compound	space group	case	functional	remark	result	expt.
MoW3S8	Imm2, #44	biaxial ε∥ = +1%, (010) plane	PBE+D3(BJ)	doubtful	mean electron mass 0.57 m_e	-
NbSiC2	P3m1, #156	-	DFT (r2SCAN)	-	density of states within about 0.2 eV of the Fermi level 0.210 states/eV per atom	-
LiNaS2	P63/mmc, #194	biaxial ε∥ = +1.5%, (0001) plane	RPBE	-	energy relative to the unstrained cell 1.677 meV/atom; mean in-plane stress, positive in tension 0.962 GPa	-
PbGeC2	P-4m2	-	PET-OMat-S (machine-learned potential)	-	lowest optical phonon at the zone centre (negative if imaginary) 132.1 cm⁻¹	-
Ag2WZrS4	P3m1, #156	-	hybrid DFT (HSE06)	-	theoretical band gap 0.0 eV	-
MnCuRb2F6	Fm-3m, #225	-	PBE+U	-	energy of formation -2.7 eV/atom	-
PdSe2O5	C2/c, #15	biaxial ε∥ = -3%, (010) plane	DFT (LDA)	-	volume 12 Å³/atom	unstrained PdSe2O5 (C2/c): volume = 14.49 Å³/atom (193 K, diffraction)
Ni3CoSi8	Pmmm, #47	biaxial ε∥ = +1%, (001) plane	DFT-PBEsol	-	density of states within about 0.4 eV of the Fermi level 0.224 states/eV per atom	-
SnCdO3	R32, #155	biaxial ε∥ = +1%, (11-20) plane	DFT-PBE	-	strain normal to the (11-20) plane -1.003 %	-
Cd2SSe	P3m1	-	DFT-PBE	-	density 5.035 g/cm³; mean distance to the nearest neighbour 2.593 Å; lattice constant a 4.279 Å; lattice constant c 6.987 Å; mean distance from the Cd site to its 4 nearest neighbours 2.621 Å	-
GeTe	P63/mmc, #194	-	PET-OMAD-S (machine-learned potential)	-	energy of formation 0.0 eV/atom	GeTe (R3m): formation enthalpy = -33.5 kJ/mol
GeSiO4	Cmmm, #65	-	SevenNet-0 (machine-learned potential)	-	volume 9 Å³/atom	-
orthorhombic FeB4	-	biaxial ε∥ = -1.6%, (100) plane	PET-MAD-S 1.6 (machine-learned potential)	-	energy relative to the unstrained cell 6.974 meV/atom; mean in-plane stress, positive in tension -10.14 GPa	-
NaRuO2	R-3m	-3% uniaxial strain along [0001]	DFT-PBE	-	net moment 0.2 μB/atom	-
In4YN5	I4/m, #87	+1.5% (001) biaxial strain, out-of-plane dimension fixed	DFT (LDA)	-	hole mass (harmonic mean over directions) 0.552 m_e	-
GaPtOsMn	R3m, #160	under uniaxial strain of +4.5% in the [0001] direction, other dimensions fixed	DFT-PBE	-	net moment 0.0 μB/atom	-
MnCdTe2	Cm, #8	-	r2SCAN0	-	net moment 0.0 μB/atom	-
V3MoW2Si3	I4mm, #107	-	optB88-vdW	-	density of states within about 0.2 eV of the Fermi level 0.687 states/eV per atom	-
TaAlO4	Cm, #8	lattice parameters set to VTaO4 values	DFT (r2SCAN)	doubtful	hole mass (harmonic mean over directions) 1.325 m_e	-
B1 NbC	-	biaxial ε∥ = +0.8%, (001) plane	DFT-PBEsol	without LO-TO splitting	top optical phonon 552 cm-1	unstrained NbC (Fm-3m): zone-centre TO phonon = 17 THz, or 567 cm⁻¹ (zone-centre optical mode, TO and LO not distinguished)
TlScGe	F-43m, #216	-	DFT (r2SCAN)	-	density of states within about 0.2 eV of the Fermi level 0.804 states/eV per atom; mean Fermi velocity 4.461 10⁵ m/s	-
Pd2CoNi	Fm-3m	at 6 GPa	RPBE	-	net moment 0.8 μB/atom	-
Cd2MgPAs	P3m1, #156	-	PBE+D3(BJ)	without LO-TO splitting	top optical phonon 231 cm-1	-
GeSSe	-	atomically thin sheet	HSE06@PBE	-	theoretical band gap 0.7 eV	-